Calculated properties

Calculations on tetragonal La2ZnSiO6 in P4/mmm with MACE-MPA-0+D3(BJ) (machine-learned potential) yield a lowest optical phonon frequency at Γ (imaginary shown as negative) of -132.4 cm-1.

With PBE, we obtain for cubic CsI in Pm-3m (on the lattice of TlI) an effective mass of electrons of 0.43 m0. In the lab, unstrained CsI (CsCl type, Pm-3m) shows an electron mass of 0.96 m_e (polaron mass).

Calculations on tetragonal CaTa2O6 in P42/mnm (+0.8% biaxial strain in the (100) plane) with CHGNet 0.3.0 (machine-learned potential) yield a V/N of 13.0 A^3/atom. Experimentally, unstrained CaTa2O6 (Pnma) has a volume of 12.41 Å³/atom (diffraction).

With MACE-MPA-0 (machine-learned potential), we obtain for HfTiO4 in C2/m (-1.2% biaxial strain in the (001) plane) a V/N of 12.8 A^3/atom.

Calculations on orthorhombic TiPdSi2 in Pmc21 with PET-OMat-S (machine-learned potential) yield a V/N of 15.0 A^3/atom.

Calculations on rock-salt LaAs in Fm-3m (-3% biaxial strain in the (001) plane, other dimensions held) with MACE-MPA-0 (machine-learned potential) yield an energy difference ΔE with respect to the unstrained lattice of 30.40 meV/atom and an average in-plane normal stress (+ tensile, − compressive) of -5.881 GPa.

Calculations on trigonal TiSi2C3 in P3m1 (-3% biaxial strain in the (0001) plane) with PBEsol yield a calculated bandgap energy of 0.89 eV.

Calculations on orthorhombic Ba3HfZrSnO9 in Amm2 with PBE yield a V/N of 14.9 A^3/atom.